| Crystal | Symmetry | Case | experiment | Method | Remark | Result |
|---|---|---|---|---|---|---|
| AlMo<sub>2</sub>Rh | Pmmm, orthorhombic | - | - | PBEsol | - | density of states within about 0.2 eV of the Fermi level 0.573 states/eV per atom; mean Fermi velocity 4.287 10⁵ m/s; shear modulus (Hill average) 65.51 GPa; Young's modulus (Hill average) 180.1 GPa; Drude plasma energy (mean over directions) 5.138 eV; resistivity times mean free path, ρλ (mean over directions) 10.21 10⁻¹⁶ Ω m² |
| YAlSi2O7 | C2 | - | - | PBE0 | - | theoretical band gap 7.48 eV |
| Bi<sub>2</sub>In<sub>2</sub>Si | C2/m, monoclinic | - | - | HSE06 | - | volume 28.2 Å³/atom |
| B<sub>2</sub>CoFe | Amm2, orthorhombic | - | - | r2SCAN | - | density of states within about 0.2 eV of the Fermi level 0.537 states/eV per atom; mean Fermi velocity 2.343 10⁵ m/s; spin polarisation near the Fermi level -34.23 %; largest spin moment on one atom 1.523 μB |
| Ge<sub>4</sub>PbS<sub>2</sub>SnTe<sub>4</sub> | Cm, monoclinic | biaxial ε<sub>∥</sub> = +1.5%, (001) plane | - | r2SCAN | - | theoretical band gap 0.60 eV |
| Zn2GeSiN4 | I-4 | - | - | LDA | - | mean electron effective mass 0.29 m_e |
| 2H-CuO<sub>2</sub>Sc | P6<sub>3</sub>/mmc, hexagonal | P = 7.5 GPa | CuO2Sc (3-layer polytype, R-3m) at ambient pressure: optical gap = 3.88 eV (powder, UV-vis absorption spectra) | HSE06 | - | theoretical band gap 3.84 eV |
| BaBiCaSn | Pmmm, orthorhombic | - | - | MS-B86bl | - | volume 34.2 Å³/atom |
| AgNO<sub>3</sub> | R-3c, rhombohedral | - | AgNO3 (Pbca): volume = 12.97 Å³/atom (diffraction) | PBEsol+D3(BJ) | - | volume 12.4 Å³/atom |
| SSc<sub>2</sub>SeTe | P2<sub>1</sub>/m, monoclinic | - | - | LDA | doubtful: it includes the strain energy of another functional's geometry | formation energy -1.60 eV/atom |
| Ga<sub>4</sub>InP<sub>2</sub>Sb<sub>3</sub> | R3m, rhombohedral | P = 4 GPa | - | TPSS | - | density of states within about 0.2 eV of the Fermi level 0.028 states/eV per atom |
| AuAgCl6 | R-3 | -0.5% biaxial strain in the (0001) plane | - | r2SCAN | without LO-TO splitting | highest zone-center phonon frequency 308 cm-1 |
| N<sub>3</sub>NbVZr | P-3m1, trigonal | - | - | vdW-DF | doubtful: it includes the strain energy of another functional's geometry | formation energy -1.41 eV/atom |
| LiNSr | I4mm, tetragonal | - | - | SCAN | - | formation energy -0.13 eV/atom |
| Ca6Al2C | C2/m | - | - | HSE12s | - | density of states within about 0.2 eV of the Fermi level 0.926 states/eV per atom |
| CuOSc<sub>2</sub> | R3m, rhombohedral | - | - | LDA | - | density of states within about 0.2 eV of the Fermi level 0.770 states/eV per atom; mean Fermi velocity 2.325 10⁵ m/s |
| Li4CdN2 | R-3m | - | - | MS1 | - | volume 10.8 Å³/atom |
| ILaLiN | R3m, rhombohedral | lattice parameters set to LiLaNBr values | - | AM05 | - | theoretical band gap 2.19 eV |
| Cd<sub>2</sub>S<sub>2</sub>TeZn | I-4m2, tetragonal | - | - | SevenNet-l3i5 (machine-learned potential) | - | lowest optical phonon at the zone centre (negative if imaginary) 37.55 cm⁻¹ |
| AgBa<sub>2</sub>CuO<sub>8</sub> | P1, triclinic | - | - | LDA | - | formation energy -1.40 eV/atom |
| Al<sub>4</sub>AsBiSb<sub>2</sub> | R3m, rhombohedral | - | - | r2SCAN | - | mean electron effective mass 0.10 m_e |
| B<sub>4</sub>NbV | Pmmm, orthorhombic | 1/1 superlattice | - | r2SCAN | - | volume 8.6 Å³/atom |
| Ag<sub>2</sub>GaO<sub>4</sub>Tl | P-3m1, trigonal | - | - | MACE-MPA-0 (machine-learned potential) | without LO-TO splitting | highest zone-center phonon frequency 565 cm-1 |
| Hg2Al | P21/m | - | - | HISS | - | volume 22.0 Å³/atom |
| ordered Sr<sub>0.5</sub>Ba<sub>0.5</sub>F<sub>2</sub> | R-3m, rhombohedral | - | - | PET-MAD-S 1.6 (machine-learned potential) | - | bulk modulus 66 GPa |
| TiNbWN3 | Cm | - | - | PET-OMAD-S (machine-learned potential) | - | lowest optical phonon at the zone centre (negative if imaginary) 203.6 cm⁻¹ |
| GaTi<sub>3</sub>Zn<sub>2</sub> | P4/mmm, tetragonal | biaxial ε<sub>∥</sub> = -0.75%, (001) plane | - | HSE06 | - | lowest optical phonon at the zone centre (negative if imaginary) 103.8 cm⁻¹ |
| AuPt<sub>3</sub> | Cmmm, orthorhombic | - | - | LDA | - | density of states within about 0.2 eV of the Fermi level 1.180 states/eV per atom |
| Co2Ir2Ni | Cm | - | - | PET-OMat-S (machine-learned potential) | - | volume 12.3 Å³/atom |
| GaMn<sub>2</sub>Si | Immm, orthorhombic | - | - | r2SCAN | - | density of states within about 0.4 eV of the Fermi level 0.489 states/eV per atom; spin polarisation near the Fermi level -16.89 %; largest spin moment on one atom 2.666 μB |
| Ta<sub>5</sub>V | P4/mmm, tetragonal | [110] axis strained uniaxially by -1.5% | - | HSE06 | without LO-TO splitting | highest zone-center phonon frequency 222 cm-1 |
| PtRhTi | Imm2, orthorhombic | - | - | MS-PBEl | - | formation energy -0.74 eV/atom |